{"formula": "BaMnO8P2", "sg": "#12", "case": "(201) slab", "xc": "r2SCAN+U", "specific surface energy [J m-2]": 0.85}
{"formula": "HfOs2Sn", "sg": "#225", "case": "(311) slab", "xc": "r2SCAN+rVV10", "specific surface energy [J m-2]": 2.88}
{"formula": "K2MgSe2", "sg": "#72", "xc": "the study of doping limits (r2SCAN+rVV10, against HSE06's band edges)", "p-type doping limit relative to the valence band maximum [eV]": 0.07, "n-type doping limit (E_CBM − E_F) [eV]": -0.14}
{"formula": "ScTi2GeN2", "sg": "P63/mmc", "case": "(20-21) surface", "xc": "r2SCAN", "specific surface energy [J m-2]": 1.63}
{"formula": "perovskite CuO3Se", "xc": "r2SCAN+U", "bulk modulus B [GPa]": 62}
{"formula": "cubic pyrochlore Ca2O7Ta2", "case": "(110) slab", "xc": "r2SCAN+rVV10", "specific surface energy [J m-2]": 1.62}
{"formula": "BaRu2Zn9", "sg": "I41/amd", "xc": "r2SCANh", "magnetization M [Bohr magnetons per atom]": 0.00}
{"formula": "IrCu3", "sg": "Pnma", "case": "(010) surface, slab: large", "xc": "the study of adsorption in BEEF-vdW (on RPBE's structures)", "σ(E_ads) of H2O from the BEEF-vdW ensemble [eV]": 0.18, "σ(E_ads) of NH3 from the BEEF-vdW ensemble [eV]": 0.20, "BEEF-vdW ensemble standard deviation of E_ads(H2O) − E_ads(NH3) [eV]": 0.05}
{"formula": "Cs2O4W", "sg": "#62", "xc": "r2SCAN", "heat of formation [eV per atom]": -2.38}
{"formula": "Ca2CdHg3O6", "sg": "#193", "xc": "r2SCAN", "ρ_calc [g/cc]": 7.27, "energy relative to the most stable decomposition products [meV atom⁻¹]": 3, "cohesion energy [eV per atom]": 3.53}
{"formula": "W4SiB4", "sg": "Immm", "xc": "r2SCAN", "heat of formation [eV per atom]": -0.24}
{"formula": "Ca16HgO48Sn15", "sg": "#146", "xc": "B3LYP", "remark": "the magnetic order is undecided", "largest local moment [Bohr magnetons]": 0.38, "magnetization [T]": 0.02}
{"formula": "MgRuB2", "sg": "Pnma", "case": "(112) surface", "xc": "r2SCAN", "specific surface energy [J m-2]": 1.84}
{"formula": "NbNiPt2", "sg": "I4/mmm", "xc": "r2SCAN+rVV10", "bulk modulus B [GPa]": 272}
{"formula": "C14Cs2Te3", "sg": "#1", "case": "(001) slab", "xc": "r2SCAN+rVV10", "specific surface energy [J m-2]": 0.11}
{"formula": "N24Ta7Zr9", "sg": "#148", "xc": "r2SCAN", "magnetization M [Bohr magnetons per atom]": 0.00}
{"formula": "B12Nb11W", "sg": "#6", "xc": "r2SCAN", "magnetization M [Bohr magnetons per atom]": 0.00}
{"formula": "open-framework Si (Si24)", "sg": "Cmcm", "xc": "HSE06", "calculated smallest direct gap [eV]": 1.09, "experimental value": "smallest direct gap 1.39 eV (powder, optical absorption edge)"}
{"formula": "BaCaCl2H4Sr", "sg": "#129", "xc": "r2SCAN", "modulus of elasticity in shear [GPa]": 25, "Young's modulus (Y) [GPa]": 62}
{"formula": "GdLu2H3O3", "sg": "I-4m2", "xc": "r2SCAN", "heat of formation [eV per atom]": -2.44}
{"formula": "AuLaPtSn2", "sg": "#11", "case": "(100) slab", "xc": "r2SCAN", "specific surface energy [J m-2]": 0.96}
{"formula": "CsO8Ti5", "sg": "#6", "xc": "r2SCAN", "remark": "the magnetic order is undecided", "magnetization M [Bohr magnetons per atom]": 0.07}
{"formula": "Ba2Te3Tl2", "sg": "#199", "xc": "r2SCAN+rVV10", "heat of formation [eV per atom]": -1.26}
{"formula": "H4TeO5", "sg": "C2/c", "xc": "HSE06", "calculated band-gap energy (incl. SOC) [eV]": 4.45, "energy relative to the most stable decomposition products [meV atom⁻¹]": 35}
{"formula": "CuLaPd2S4", "sg": "#131", "xc": "r2SCAN", "ρ_calc [g/cc]": 5.86, "cohesion energy [eV per atom]": 4.53, "density of states at the Fermi level [per eV per atom]": 0.31}
{"formula": "Hf5N6Na2", "sg": "#166", "xc": "r2SCAN", "magnetization M [Bohr magnetons per atom]": 0.00}
{"formula": "GdBiO3", "sg": "R-3", "xc": "r2SCAN", "modulus of elasticity in shear [GPa]": 36, "Young's modulus (Y) [GPa]": 94}
{"formula": "Ag4O4STe", "sg": "#198", "xc": "r2SCANh", "magnetization M [Bohr magnetons per atom]": 0.00}
{"formula": "ClLi6O5V", "sg": "#216", "xc": "r2SCAN", "calculated band-gap energy [eV]": 3.76}
{"formula": "CaB2C2", "sg": "I4/mcm", "xc": "HSE06", "calculated smallest direct gap [eV]": 1.69}
{"formula": "Ge2Na2Se5", "sg": "#63", "xc": "r2SCAN+rVV10", "magnetization M [Bohr magnetons per atom]": 0.00}
{"formula": "Bi2CaPa", "sg": "#166", "xc": "r2SCAN", "remark": "the magnetic order is undecided", "largest local moment [Bohr magnetons]": 1.07, "magnetization [T]": 0.00, "min(E_non-FM) − E_FM [meV per magnetic atom]": -1}